DFT results

vdW-DF-C09 run on MgCuO₂ [P3m1] finished: calculated band gap = 0.00 eV
GFN1-xTB (tight binding) run on SiC [P6₃mc], biaxially strained by -1% in the (0001) plane finished: calculated band gap = 2.24 eV [measured: unstrained SiC (6H, P63mc): band gap 3.02 eV]
DFT (PBE) run on CsCu₂Br₃ [Cmcm] finished: calculated band gap = 1.70 eV [measured: optical gap 3.89 eV (powder, photoluminescence excitation peak at room temperature)]
WC run on PbAs₂O₆ [P3̄1m], at a pressure of 5 GPa finished: calculated band gap = 2.26 eV
PBE+U run on Ba₂SnTiO₆ [P4/mmm], starting symmetry: Pmmm finished: calculated band gap = 1.58 eV
GFN1-xTB (tight binding) run on AlB₅N₆ [P6̄2m], -1.5% [11̄00] uniaxial strain finished: calculated band gap = 2.23 eV
B3LYP run on Cd₃HgS₂Se₂ [Pmm2], biaxially strained by -0.75% in the (100) plane finished: calculated band gap = 1.59 eV
r2SCAN meta-GGA run on CrTaO₄ [Pmn2₁], (001)-layered antiferromagnetic order finished: calculated band gap = 0.92 eV [measured: CrTaO4 (alloy, P42/mnm): band gap 2.82 eV (UV-vis diffuse reflectance)]